First-principles data

| formula | symmetry | case | theory | remark | average volume per atom [A^3/atom] | experiment |
|---|---|---|---|---|---|---|
| HfPtS3Te | P3m1 | +3% uniaxial strain along [0001] | r²SCAN+rVV10 | - | 23.5 | - |
| Y₆Si₂PTe₃ | C2/m | +2% biaxial strain in the (001) plane | PET-OMat-S (machine-learned potential) | - | 27.6 | - |
| SnHgAs | C2 | - | DFT (PBEsol) | - | 26.1 | - |
| Ta4IrCu3 | Pmmm | - | SG4 | - | 14.9 | - |
| C4N5Se3 | P-1 | +2% biaxial strain in the (001) plane | r²SCAN+D3(BJ) | - | 15.0 | - |
| Ti4Ga3Al | Pmm2 | - | MS-B86bl | - | 16.2 | - |
| Fe₂Si | P-62m | at 1.5 GPa | MACE-MPA-0 (machine-learned potential) | doubtful: it relaxed to a cell whose proportions differ from the given one's by over 8% | 11.2 | - |
| AlPtLaGe | Cmcm | +1% uniaxial strain along [010] | MACE-MPA-0 (machine-learned potential) | - | 21.4 | - |
| BiBa₃As₄ | Immm | +2.25% uniaxial strain along [001] | HISS | - | 33.8 | - |
| NaCu4S4 | P-3m1 | - | r2SCAN meta-GGA | - | 16.7 | - |
| Zr6AlGaN2 | Amm2 | - | SevenNet-0 (machine-learned potential) | - | 17.5 | - |
| Ni₂Ir₂Ru₃ | R-3m | +2% biaxial strain in the (10-10) plane | r2SCAN meta-GGA | - | 13.4 | - |
| NaYCo4O8 | F-43m | -2% biaxial strain in the (001) plane | DFT (PBEsol) | - | 10.2 | - |
| Ni₇Fe₅ | C2/m | - | PET-OMat-S (machine-learned potential) | - | 11.2 | - |
| Bi₃ScSb₂Se₉ | P3m1 | - | rev-vdW-DF2 | - | 27.6 | - |
| Sn3SSeTe | C2 | - | optB88-vdW | - | 30.4 | - |
| Hg₂SiS₄ | I-42m | - | HSE06 hybrid DFT | - | 25.0 | - |
| Sc₄Sb₂AsP | P-3m1 | - | r2SCAN meta-GGA | - | 22.5 | - |
| Nb₃TaP₈ | P1 | +2.4% biaxial strain in the (001) plane | r2SCAN meta-GGA | - | 16.5 | - |
| Mg3Nb6O11 | P-3m1 | -0.75% biaxial strain in the (10-10) plane | PET-OMat-S (machine-learned potential) | - | 12.1 | unstrained Mg3Nb6O11 (P-3m1): volume = 11.80 Å³/atom (diffraction) |
| AuCu3-type Pb₃U | - | - | DFT (PBEsol) | - | 26.6 | volume = 27.36 Å³/atom (diffraction) |
| wurtz-stannite Cu₂MgSiSe₄ | - | +3% biaxial strain in the (010) plane | r2SCAN meta-GGA | - | 22.7 | unstrained Cu2MgSiSe4 (Pmn21): volume = 21.98 Å³/atom (293 K, diffraction) |
| In2Al4P3Sb3 | P3m1 | - | PET-OMAD-S (machine-learned potential) | - | 26.1 | - |
| MgLa2Cu3Al4 | P-4m2 | -3.6% biaxial strain in the (100) plane | r2SCAN meta-GGA | - | 19.0 | - |
| GaAgMgSe₃ | Cm | - | DFT (PBEsol) | - | 25.1 | - |
| CdPbF₄ | P4/mmm | - | optPBE-vdW | - | 15.7 | - |
| Ru₆Nb₂Ta₃Hf | P4mm | - | DFT (PBEsol) | - | 15.7 | - |
| Ga₄SnS₇ | Pc | +1% biaxial strain in the (001) plane | DFT (PBEsol) | - | 23.5 | unstrained Ga4SnS7 (Pc): volume = 22.91 Å³/atom (293 K, diffraction) |
| MoTiHf₄ | Amm2 | - | PET-MAD-S 1.6 (machine-learned potential) | - | 20.4 | - |
| AlAuHf₂ | I4/mmm | - | DFT (PBEsol) | - | 18.2 | - |
| C₂I₄ | P2₁/c | at 2 GPa | rev-vdW-DF2 | - | 28.5 | - |
| LiNaSO4 | I-4 | - | DFT (PBEsol) | - | 13.6 | LiNaSO4 (P31c): volume = 11.83 Å³/atom (296 K, diffraction) |